| Compound | Symmetry | Case | experimental value | Functional | Remark | Cell volume per atom [Å³ per atom] |
|---|---|---|---|---|---|---|
| VW2C2N | Amm2 | - | - | HSE06 | - | 9.7 |
| KIF2 | P63/mmc, hexagonal | - | - | LDA+SOC | - | 23.4 |
| SrNbO3 | R-3c, rhombohedral | - | SrNbO3 (Pnma): volume = 13.07 Å³/atom (diffraction) | PBEsol | - | 12.9 |
| TaMo5 | P-3m1, trigonal | - | - | TPSS | - | 16.0 |
| SrMg2PtPb | I4mm, tetragonal | - | - | PBEsol | - | 24.8 |
| Mg2Zn2S3Te | Amm2 | - | - | MS-PBEl | - | 23.9 |
| AgHg2InTe2Se2 | Fmm2, orthorhombic | - | - | r2SCAN | - | 31.7 |
| Mg3ZnSe4 | I-42m, tetragonal | - | - | r2SCAN | - | 25.4 |
| SiO2 | C2221, orthorhombic | +4.5% axial strain in the [001] direction | unstrained SiO2 (C2221): volume = 15.08 Å³/atom (diffraction) | non-SCC DFTB (tight binding) | doubtful: the cell's symmetry or starting geometry may have kept it from a lower structure | 14.6 |
| 1T-TaS2 | - | +3.6% axial strain in the [11-20] direction | unstrained TaS2 (Fmm2): volume = 35.06 Å³/atom (diffraction) | optB88-vdW | - | 20.1 |
| Sr2AuBiO6 | C2/m, monoclinic | - | - | MACE-MPA-0 (machine-learned potential) | - | 15.8 |
| Ga7As6P | I-4m2, tetragonal | - | - | PBEsol | - | 22.3 |